crystal  symmetry  method  modulus of rigidity [GPa]  elastic modulus (E) [GPa]  measured
Ac<sub>3</sub>Rh<sub>2</sub>  R-3c, rhombohedral  r²SCAN  19  50  -
Ba<sub>2</sub>CaP<sub>2</sub>  P2<sub>1</sub>/c, monoclinic  r²SCAN+rVV10  15  39  -
SmMnSbO  P4/nmm, tetragonal  r²SCAN  37  95  -
ScHfOs<sub>2</sub>  Fm-3m, cubic  r²SCAN  104  267  -
Pt<sub>5</sub>B<sub>2</sub>  C2/c, monoclinic  r²SCAN  34  98  -
TiTa<sub>14</sub>W  Cmmm, orthorhombic  PBEsol  68  185  -
Ca2TiIrO6  P21/c  r²SCAN  88  230  -
Pb<sub>27</sub>Sn<sub>8</sub>MoTe<sub>36</sub>  Pmm2, orthorhombic  r²SCAN+rVV10  24  60  -
PdAu  R-3m, rhombohedral  r²SCAN  43  120  -
Bi<sub>2</sub>OSe<sub>2</sub>  P4/nmm, tetragonal  r²SCAN+rVV10  25  66  -
AlTi4N3  P63/mmc  r²SCAN  164  391  shear modulus 127 GPa (polycrystal, less than 1 vol% TiN), Young's modulus 310 GPa (polycrystal, 295 K, ultrasonic pulse-echo)
Mo<sub>5</sub>C<sub>2</sub>  C2/c, monoclinic  r²SCAN  127  334  -
AgIn16Ge16Te47  P1  r²SCAN+rVV10  15  37  -
elpasolite Cs<sub>2</sub>KGaF<sub>6</sub>  -  r²SCAN+rVV10  22  57  -
Ag<sub>8</sub>In<sub>7</sub>RhTe<sub>8</sub>Se<sub>8</sub>  C2, monoclinic  r²SCAN+rVV10  12  34  -
monoclinic ZrO2  P21/c  r²SCAN  92  237  shear modulus 97 GPa (baddeleyite), Young's modulus 241 GPa (monoclinic)
Fe<sub>7</sub>Ni<sub>5</sub>  Cmmm, orthorhombic  r²SCAN  64  171  -
Ba<sub>2</sub>PtSn<sub>6</sub>  Amm2, orthorhombic  r²SCAN+rVV10  25  64  -
Y4Al2O  I4/mmm  r²SCAN+rVV10  41  103  -
Ba<sub>2</sub>Zn<sub>3</sub>Ga<sub>5</sub>  P-4m2, tetragonal  r²SCAN+rVV10  38  93  -
Co<sub>16</sub>SnSi<sub>15</sub>  Fm-3m, cubic  r²SCAN  64  174  -
Al2SiTe  I-42d  r²SCAN+rVV10  33  83  -
Dy<sub>2</sub>MgSi<sub>2</sub>  P4/mbm, tetragonal  r²SCAN  66  156  -
Ir<sub>3</sub>Zn  Imm2, orthorhombic  PBEsol  136  355  -
Ca<sub>3</sub>Ag<sub>2</sub>Zn<sub>2</sub>P<sub>4</sub>  P-3m1, trigonal  r²SCAN+rVV10  42  106  -
Ti<sub>2</sub>Rh<sub>3</sub>Cu  P-3m1, trigonal  r²SCAN  70  188  -
GdRh<sub>3</sub>B  Pm-3m, cubic  r²SCAN+rVV10  92  240  -
NbW3  Fm-3m  r²SCAN  127  331  -
CsGd<sub>2</sub>Ag<sub>3</sub>Te<sub>5</sub>  Cmcm, orthorhombic  r²SCAN  18  47  -
FeIr<sub>7</sub>  P4/mmm, tetragonal  r²SCAN  203  508  -
ZnInAsTe  R3m, rhombohedral  r²SCAN  26  68  -
Ca3Bi2O  Cmcm  r²SCAN  25  62  -